1. CoPtSn₄ (100) (space group P4/mmm, no. 123), without spin polarization: r²SCAN work function 4.47 eV
2. defect chalcopyrite HgGa₂Te₄: r²SCAN+rVV10 magnetization M 0.00 μB/atom
3. FeCoSi (space group Pnma): r²SCAN E_f -0.26 eV per atom
4. ZnCoSi₂O₆ (space group C2/c, no. 15): HSE06, on the structure from r²SCAN+U high-frequency relative permittivity 3.01
5. HoNiSb2 (space group P4/nmm): r²SCAN average volume per atom 21.9 Å3/atom
6. SrO₃ (010) (space group Aea2, no. 41): r²SCAN surface formation energy 0.58 J/m2
7. TaW (space group Fd-3m): r²SCAN bulk modulus B0 259 GPa
8. Sr₃V₅O₁₂ (space group Ia3̄d, no. 230), gap: own, wavelength: 700, thickness: 500: r²SCAN+U with independent particles and r²SCAN+U's gap, at long wavelengths independent-particle refractive index in the long-wavelength limit 3.10, IPA birefringence Δn(0) in the static limit 0.834
9. Ga₂AlTe₃ (space group C2/m, no. 12): r²SCAN magnetization M 0.00 μB/atom
10. cristobalite-like GeSe₂ (space group I4̄2d, no. 122), wavelength: 980, thickness: 1500, diameter: 30, bias: 3, gap: HSE06, bands: hse06: a photodiode's simulation (drift-diffusion, with HSE06's gap and carriers and r²SCAN+rVV10's spectrum) quantum efficiency η at λ = 980 nm 0.00 %, product of 3 dB bandwidth and QE 0.00 GHz
11. Ba2ErV3O11 (space group P21/c): r²SCAN+U E_f -3.05 eV per atom
12. AgCuCdSiS₄ (space group I4̄, no. 82): strained cells' stresses (r²SCAN) longitudinal elastic constant supplied to AMSET 104 GPa
13. CsGa₃(SeO₃)₂F₆ (space group P6₃mc, no. 186): r²SCAN+rVV10 magnetization M 0.00 μB/atom
14. ScAlN₂ (space group Pmc2₁, no. 26): HSE06 E_f -1.59 eV per atom
15. Li₂HfWO₆ (space group R3, no. 146): HSE06 calculated Eg^dir 4.75 eV
16. HfZn3 (space group P63/mmc): r²SCAN+rVV10 E_f -0.24 eV per atom
17. Ag₂MoO₄ (space group Fd3̄m, no. 227): r²SCAN modulus of elasticity in shear 11 GPa, elastic modulus 32 GPa
18. defect chalcopyrite HgIn₂Te₄: derived from AMSET without the carriers' screening of phonons (r²SCAN's bands fitted to HSE06's, with spin-orbit coupling), and from the phonons' Boltzmann equation (r²SCAN+rVV10) ZT at optimal n-type doping (T = 300 K, calculated κL) 0.067
19. Zr₄TiSiSb₂ (space group I4/mcm, no. 140): r²SCAN (remark: the magnetic order is undecided) highest magnetic moment on any atom 0.15 μB, spontaneous magnetization 0.00 T, absolute value of the spin polarization at EF 0.00 %, energy gain of the FM state over the most stable alternative spin configuration 0.0 meV per magnetic atom
20. GaAl₂C (space group P6₃/mmc, no. 194): r²SCAN, from the Fermi surface direction-averaged plasma frequency 5.64 eV
21. RbSc(SeO3)2 (space group R-3): r²SCAN magnetization M 0.00 μB/atom
22. HgSbP (space group P3m1, no. 156): optB86b-vdW density ρ 7.93 g/cm^3, ΔE vs. competing phases 109 meV atom⁻¹, density of states at the Fermi level 0.27 per eV per atom
23. Ti₅Al₃N (space group P6₃/mcm, no. 193): r²SCAN magnetization M 0.00 μB/atom
24. BiCuS2 (space group Pnma): r²SCAN with the gap of HSE06, with independent particles extinction coefficient k of the film at 365 nm 1.88, thin-film refractive index (n) at λ = 365 nm 3.12
25. MgZnS2 (space group Pna21), temperature: 300: PBEsol lattice thermal conductivity κl parallel to c at T = 300 K from Boltzmann transport calculations with the PBEsol functional 12.09 W/m·K
26. Sc₄Se₃S₂ (space group C2/m, no. 12): r²SCAN+rVV10 density ρ 4.18 g/cm^3, ΔE vs. competing phases 40 meV atom⁻¹, E_coh 5.50 eV per atom, density of states at the Fermi level 0.41 per eV per atom
27. LiZrSe₂ (space group P3̄m1, no. 164): r²SCAN+rVV10 modulus of elasticity in shear 41 GPa, elastic modulus 99 GPa
28. half-Heusler ErNiBi (space group F-43m): r²SCAN phononic thermal conductivity κph parallel to the crystallographic a axis at 300 K from the BTE at the r2SCAN level 11.90 W/m·K, BTE-calculated b-direction phonon thermal conductivity κph at 300 K in r2SCAN 11.90 W/m·K, c-axis lattice thermal conductivity at 300 K from the Boltzmann transport equation with r2SCAN 11.90 W/m·K, cutoff MFP giving half of the total lattice thermal conductivity at 300 K by the BTE with the r2SCAN meta-GGA 36.9 nm, lattice contribution to the thermal conductivity at 300 K (directional average, single isotope per element, r2SCAN + BTE) 12.02 W/m·K, four-phonon contribution to the total scattering rate of heat-carrying phonons at 300 K (BTE, r2SCAN) 6.7 %
29. K₃SbSe₄ (112̄0) (space group R3c, no. 161): r²SCAN+rVV10 E_vac − E_VBM 4.20 eV
30. BaMg₂O₃ (space group Immm, no. 71), temperature: 300: HSE06 HSE06 lattice thermal conductivity κ_lat in the c direction at 300 K from the phonon Boltzmann equation 7.37 W/m·K
31. beta-CrAsO₄: r²SCAN highest magnetic moment on any atom 2.37 μB, spontaneous magnetization 0.00 T, energy gain of the FM state over the most stable alternative spin configuration -1 meV per magnetic atom
32. zinc-blende CdS (space group F-43m): r²SCAN (remark: without LO-TO splitting) maximum zone-center phonon frequency (no LO-TO splitting) 228 cm^-1; vs experiment: CdS (F-43m): highest zone-centre phonon = 246 cm⁻¹ (film, 4.1 nm, 100 K, in situ resonant Raman)